Task: estimate the HSE06 result for N_O (site 2 of 4) in Sc2Ba2O5 [C2/c] (substitution level 1/20).
Answer: computed width of the largest electronic gap close to E_F 2.322 eV, computed energy gap between occupied and unoccupied states 2.322 eV, total spin moment m_s of the cell 1 μB and maximum atom-resolved spin moment 0.733 μB

Task: estimate the PBEsol result for Ti_Sc (site 2 of 2) in AlIn2Sc4N7 [C2/m] (substitution level 1/8).
Answer: computed width of the largest electronic gap close to E_F 0.738 eV and computed energy gap between occupied and unoccupied states 0.000 eV

Task: estimate the HSE06 result for F_S (next to 3 Cr) in CrCuSrS3 [P2_1/m] (16.7% F doping).
Answer: computed width of the largest electronic gap close to E_F 0.913 eV, computed energy gap between occupied and unoccupied states 0.913 eV, total spin moment m_s of the cell 7 μB and maximum atom-resolved spin moment 3.483 μB

Q: What does PBE0 give for GdSF [P4/nmm]?
A: The computed width of the largest electronic gap close to E_F is 2.608 eV, the computed energy gap between occupied and unoccupied states is 2.608 eV and the maximum atom-resolved spin moment is 6.982 μB.
Experimentally, GdSF (P4/nmm) has a band gap of 2.53 eV (optical absorption edge).

Q: What does AM05 give for delafossite CuScO2 [R-3m]?
A: The computed width of the largest electronic gap close to E_F is 2.232 eV and the computed energy gap between occupied and unoccupied states is 2.232 eV.
When CuScO2 (R-3m) is measured, the optical gap is 3.88 eV (3-layer polytype, powder, UV-vis absorption spectra).

Q: What does r2SCAN+D3(BJ) give for K_Ba (10-fold site) in VBa3O5 [I4/mcm] (substitution level 1/12)?
A: The computed width of the largest electronic gap close to E_F is 1.774 eV and the computed energy gap between occupied and unoccupied states is 0.000 eV.

Task: estimate the DD-RSH-CAM result for AgRbC2 [P4/mmm].
Answer: computed width of the largest electronic gap close to E_F 5.026 eV and computed energy gap between occupied and unoccupied states 5.026 eV

Task: estimate the LDA result for S substituting for O (next to 1 Bi and 2 Y) in YBiO4 [P2/c] (1 in 16).
Answer: computed width of the largest electronic gap close to E_F 2.524 eV and computed energy gap between occupied and unoccupied states 0.387 eV

Q: What does HSE06 give for a neutral In vacancy (site 2 of 2) in ScInAlN3 [P2/m] (48-atom cell) (remark: doubtful: the moment doesn't fit the electron count, so bands are partly filled on this k-mesh)?
A: The computed width of the largest electronic gap close to E_F is 2.106 eV, the computed energy gap between occupied and unoccupied states is 0.000 eV, the total spin moment m_s of the cell is 1.5 μB and the maximum atom-resolved spin moment is 0.197 μB.

Task: estimate the M06-SX result for Si_V in alpha-V2Cu3O8 (substitution level 1/4) (remark: doubtful).
Answer: computed width of the largest electronic gap close to E_F 1.730 eV
Measurements on undoped V2Cu3O8 (P-1) find a band gap of 2.18 eV (powder, diffuse reflectance).

Task: estimate the PBEsol result for Ag_Zn in ilmenite-type TiZnO3 (substitution level 1/8).
Answer: computed width of the largest electronic gap close to E_F 2.141 eV and computed energy gap between occupied and unoccupied states 0.000 eV
When undoped TiZnO3 (R-3) is measured, the band gap is 3.1 eV.

Task: estimate the DD-RSH-CAM result for AlGa3P3As [Pmm2].
Answer: computed width of the largest electronic gap close to E_F 2.094 eV and computed energy gap between occupied and unoccupied states 2.094 eV

Q: What does WC give for Sr2Sb2O7 [Imma]?
A: The computed width of the largest electronic gap close to E_F is 1.406 eV and the computed energy gap between occupied and unoccupied states is 1.406 eV.
As measured, it has a band gap of 3.86 eV (powder, UV-vis diffuse reflectance).

Q: What does DD-r2SCANH+SOC give for MgCd6Te7 [Imm2]?
A: The computed width of the largest electronic gap close to E_F is 1.678 eV and the computed energy gap between occupied and unoccupied states is 1.678 eV.

Task: estimate the HSE06 result for Se_O in lithium niobite (NbLiO2) (substitution level 1/16).
Answer: computed width of the largest electronic gap close to E_F 2.108 eV and computed energy gap between occupied and unoccupied states 2.108 eV

Task: estimate the HSE06 result for GaS [R-3m].
Answer: computed width of the largest electronic gap close to E_F 2.449 eV and computed energy gap between occupied and unoccupied states 2.449 eV
Measurements on GaS (3-layer polytype, R-3m) find a band gap of 2.55 eV (film, room-temperature photoluminescence).

Q: What does HSE06 give for Ti_Hf in a sheet of HfS2 (11.1% Ti doping)?
A: The computed width of the largest electronic gap close to E_F is 1.927 eV and the computed energy gap between occupied and unoccupied states is 1.927 eV.

Q: What does PBE0-1/3 give for neutral Ni_S (site 2 of 4) in NiZr2S4 [Cm] (35 atoms/cell)?
A: The computed width of the largest electronic gap close to E_F is 2.101 eV and the computed energy gap between occupied and unoccupied states is 2.101 eV.

Task: estimate the HSE06 result for neutral V_Ta in AlIrTaLi [F-43m] (32 atoms/cell).
Answer: computed width of the largest electronic gap close to E_F 0.760 eV and computed energy gap between occupied and unoccupied states 0.000 eV

Task: estimate the GW (G0W0@r2SCAN) result for neutral F_i in AuRbF6 [R-3] (24 atoms/cell).
Answer: computed width of the largest electronic gap close to E_F 5.138 eV and computed energy gap between occupied and unoccupied states 5.138 eV

Task: estimate the GW (G0W0@r2SCAN) result for Ag substituting for Mn in HMnNiO3 [Cmc21] (1 in 4).
Answer: computed width of the largest electronic gap close to E_F 1.781 eV and computed energy gap between occupied and unoccupied states 1.781 eV

Task: estimate the HSE06 result for S_Se in Cu2BeSiSe4 [I-42m] (substitution level 1/16).
Answer: computed width of the largest electronic gap close to E_F 1.824 eV and computed energy gap between occupied and unoccupied states 1.824 eV

Task: estimate the DD-r2SCANH result for AlGaIn2As4 [Pm].
Answer: computed width of the largest electronic gap close to E_F 0.956 eV and computed energy gap between occupied and unoccupied states 0.956 eV

Task: estimate the rVV10 result for Bi_Sn (site 2 of 2) in Sn3Zr2S10 [P-3m1] (substitution level 1/9).
Answer: computed width of the largest electronic gap close to E_F 0.554 eV and computed energy gap between occupied and unoccupied states 0.000 eV